DFT results

At the r2SCAN level, tetragonal Ni3Ir in I4/mmm, No. 139 shows a Curie point temperature of 761 K, a T_ord (mean field) of 945 K, a Weiss temperature of 920 K and a magnon bandwidth W of 1180 meV.
At the r2SCAN+U level, monoclinic barium chromate(V) (Ba3Cr2O8) in Cc, No. 9 shows a Curie point temperature of 15 K, a T_ord (mean field) of 21 K, a Weiss temperature of 21 K, a magnon bandwidth W of 19 meV, a Dsw of 44 meV Å² and an Aex of 0.17 pJ/m. Measurements on Ba3Cr2O8 (R-3m) find a Curie-Weiss temperature of -6.6 K (by magnetic susceptibility, on a polycrystal).